Compound; Space group; System; Method; Remark; Result; experimental value
Rb₃Fe₄Cl₁₂; R-3, No. 148; -; r2SCAN+U+rVV10; -; "calculated density 3.17 g cm⁻³; E_hull (compound itself excluded from the hull) 47 meV per atom"; -
HfBe₄C₃; R-3m, No. 166; -; r2SCAN+rVV10; -; heat of formation -0.5 eV/atom; -
double perovskite cesium sodium bismuth chloride; -; -; HSE06; -; calculated electronic band gap 4.7 eV; optical gap 3.1 eV (powder, diffuse reflectance)
TiCl2F; P42/mmc; -; HSE06+D3; -; net magnetization 0.0 μB per atom; -
Ta₄Ga₃C₃; P-3m1, No. 164; -; r2SCAN; -; net magnetization 0.0 μB per atom; -
SrGaSiH; P3m1; -; r2SCAN; -; "calculated density 4.13 g cm⁻³; E_hull (compound itself excluded from the hull) -18 meV per atom; energy of cohesion 3.42 eV/atom"; -
Sm₄MnFe₃O₁₂; P2₁/c, No. 14; -; HSE06; 4f levels left out; calculated electronic band gap 2.3 eV; -
Sr₂TiVO₆; P4/mmm, No. 123; -; r2SCAN; -; "calculated density 5.28 g cm⁻³; E_hull (compound itself excluded from the hull) 5 meV per atom; energy of cohesion 6.24 eV/atom; N(EF) 0.15 per eV per atom"; -
LaMnFeGe₂; Cmme, No. 67; -; r2SCAN; -; "calculated density 6.90 g cm⁻³; E_hull (compound itself excluded from the hull) 32 meV per atom; energy of cohesion 4.45 eV/atom; N(EF) 0.63 per eV per atom"; -
CrSbS; P213; -; r2SCAN; -; "largest local moment 2.92 Bohr magnetons; net magnetization 0.58 T; FM stabilisation energy against the most favourable competing order 37 meV per magnetic atom"; -
tetragonal TlInTe2; I4/mcm; -; r2SCAN+rVV10; -; heat of formation -0.5 eV/atom; -
AgMn₂FeSe₄; P-42m, No. 111; -; r2SCAN; -; net magnetization 0.0 μB per atom; -
Th₃O₄S₂; I4/mmm, No. 139; -; r2SCAN+rVV10; -; heat of formation -3.7 eV/atom; -
NbCrNi₂Sn₂; P6₃/mmc, No. 194; -; r2SCAN; -; heat of formation -0.1 eV/atom; -
HfOsSi; P2₁/m, No. 11; -; r2SCAN; -; "calculated density 13.88 g cm⁻³; E_hull (compound itself excluded from the hull) 80 meV per atom; energy of cohesion 7.21 eV/atom; N(EF) 0.40 per eV per atom"; -
LaTaO₄ (lanthanum tantalate); Cmc2₁, No. 36; -; r2SCAN; -; volume per atom 14 Å^3/atom; volume 13.70 Å³/atom (diffraction)
InHf₂NbO₈; P1, No. 1; -; r2SCAN; -; heat of formation -3.1 eV/atom; -
skutterudite NdOs₄Sb₁₂; -; -; r2SCAN; -; "calculated density 9.58 g cm⁻³; E_hull (compound itself excluded from the hull) -4 meV per atom; N(EF) 0.59 per eV per atom"; -
Cu₃NiS₄; P-43m, No. 215; no spin; r2SCAN; -; heat of formation -0.2 eV/atom; -
PaGe₂Si; P4₂/mmc, No. 131; -; r2SCAN; -; net magnetization 0.0 μB per atom; -
CsFe₂Te₃; Cmcm, No. 63; transition: Néel; r2SCAN linear response; -; "Curie-Weiss temperature from linear response -888 K; magnon band width W_mag (linear-response method) 260 meV; spin-wave speed c from linear-response exchange parameters 76.2 km s⁻¹"; -
MnP₄O₁₁; P-1, No. 2; -; r2SCAN+U; the magnetic order is undecided; "largest local moment 4.27 Bohr magnetons; net magnetization 0.00 T; FM stabilisation energy against the most favourable competing order 0.0 meV per magnetic atom"; -
NaVCl3; Pnma; -; r2SCAN+U; -; volume per atom 21 Å^3/atom; -
CsV₄Sb₁₂; Im-3, No. 204; no spin; r2SCAN; -; "calculated density 6.72 g cm⁻³; energy of cohesion 2.86 eV/atom; N(EF) 1.392 per eV per atom"; -